DFT results

Formula & Space group & Case & Functional & Remark & Result & lab value \\
\hline
SnScSbS$_{4}$ & - & isolated sheet & r2SCAN & - & calculated band gap E$_{g}$ 1.16 eV & - \\
RuAs & Pnma & -2% uniaxial strain along [001] & r2SCAN & - & a-axis lattice constant 5.692 Å; unit cell dimension b 3.438 Å; unit-cell edge length c 6.208 Å; theoretical density 9.624 g/cm³; average nearest-neighbor distance ⟨d$_{NN}$⟩ 2.456 Å; shortest center-to-vertex distance in the As coordination polyhedron 2.456 Å & RuAs (orthorhombic Pnma, metallic phase): a = 5.724, b = 3.328, c = 6.323 Å (single crystal, 293 K, Pnma setting, single-crystal X-ray diffraction, on the paper's own axes) \\
AlBiScLaO$_{6}$ & R3 & -1.2% uniaxial strain along [1-100] & PET-OMAD-S (machine-learned potential) & - & average volume per atom 13.0 Å³ per atom & - \\
1T-tin diselenide & P$\bar{3}$m1 & +3% shear strain between [1-100] and [11-20] & HSE06@PBE & - & calculated minimum direct energy gap 1.459 eV & unstrained SnSe2 (P-3m1): smallest direct gap = 1.62 eV (optical measurement) \\
AuSbSSe & R3m & at 2 GPa & HSE06@PBE & - & calculated minimum direct energy gap 2.034 eV & - \\
MoW$_{2}$O$_{9}$ & Cmmm & +1.5% biaxial strain in the (001) plane & PBEsol & - & strain energy 8.887 meV/atom; mean in-plane stress (negative in compression) 6.529 GPa & - \\
zinc indium selenide (ZnIn$_{2}$Se$_{4}$) & Aem2 & - & MACE-MPA-0 (machine-learned potential) & - & ΔE$_{f}$ -0.60 eV/atom & - \\
GaB$_{3}$As$_{4}$ & P3m1 & - & PBEsol & - & ΔE$_{f}$ 0.06 eV/atom & - \\
ZnPbSeTe & P3m1 & - & r2SCAN & without LO-TO splitting & top zone-centre optical mode 202 cm⁻¹ & - \\
NiPt$_{8}$Fe$_{7}$ & Cmmm & at 16 GPa & PBEsol & - & a-axis lattice constant 10.54 Å; unit cell dimension b 14.48 Å; unit-cell edge length c 2.635 Å; theoretical density 16.60 g/cm³; average nearest-neighbor distance ⟨d$_{NN}$⟩ 2.594 Å; shortest center-to-vertex distance in the Pt coordination polyhedron 2.591 Å & - \\
Sn$_{5}$Si$_{3}$ & P3m1 & - & r2SCAN & - & ΔE$_{f}$ 0.20 eV/atom & - \\
Nb$_{8}$N$_{5}$ & P4/mmm & - & PBEsol & - & calculated band gap E$_{g}$ 0.00 eV & - \\